Calculated properties

Compound, Symmetry, System, Method, Remark, Result, experiment
InGaAl₂N₄, "I-4, no. 82", at p = 7.5 GPa, PBEsol, -, minimum optical phonon frequency ω_min at the Γ point (imaginary modes negative) 175.2 cm⁻¹; average ε∞ 5.539, -
W₂Mo₂S₇Te, "P3m1, no. 156", (0001) plane strained biaxially by +0.75%, PBE+D3(BJ), -, lattice parameter along the a axis 3.214 Å; unit cell dimension c 24.57 Å; volumetric mass density 6.886 g/cc; mean distance to the closest neighbouring atom 2.437 Å; smallest first-neighbour distance of tungsten 2.420 Å; longest center-to-vertex distance in the W coordination polyhedron 2.421 Å, -
rock-salt ScS, Fm-3m, -, PET-OMat-S (machine-learned potential), -, cell volume per atom 17.8 Å³/atom, volume 17.23 Å³/atom (diffraction)
KBiHf₂O₆, "P4/mmm, no. 123", -, PBE0@PBE, -, calculated VBM–CBM gap 4.22 eV, -
Cd2SeTe, R3m, "+3% biaxial strain in the (0001) plane, other dimensions held", vdW-DF2, without LO-TO splitting, highest phonon wavenumber at q = 0 (without LO–TO splitting) 145 cm⁻¹, -
Pt₃Pd₅Si₄, "P3m1, no. 156", -, PBEsol, -, E_form -0.65 eV/atom, -
rutile TiO2, P42/mnm, -, mBJ, -, calculated VBM–CBM gap 2.72 eV, band gap 3.0 eV (rutile)
HfSiC2, P3m1, -, optB88-vdW, -, harmonic mean of the directional hole effective masses 1.369 mₑ, -
ordered Mg₀.₅Zn₀.₅Te, "R-3m, no. 166", -, PBEsol, -, volumetric mass density 5.884 g/cc; mean distance to the closest neighbouring atom 2.874 Å; lattice parameter along the a axis 4.077 Å; unit cell dimension c 20.29 Å; average of the 6 shortest interatomic distances from the Mg site 2.948 Å, -
Ga3PAsSb, Imm2, -1.2% uniaxial strain along [001], PBEsol, -, longest center-to-vertex distance in the Sb coordination polyhedron 2.585 Å; mean strain normal to the load axis 0.378 %, -
zinc-blende SnC, F-43m, -, HSE06, -, calculated min. direct gap 2.688 eV, -
barium cuprate (BaCuO₂), "Cmcm, no. 63", -, PBEsol, -, volumetric mass density 5.955 g/cc; mean distance to the closest neighbouring atom 2.056 Å; lattice parameter along the a axis 3.942 Å; length of lattice vector b 16.38 Å; unit cell dimension c 4.023 Å; average of the 7 shortest interatomic distances from the Ba site 2.756 Å, -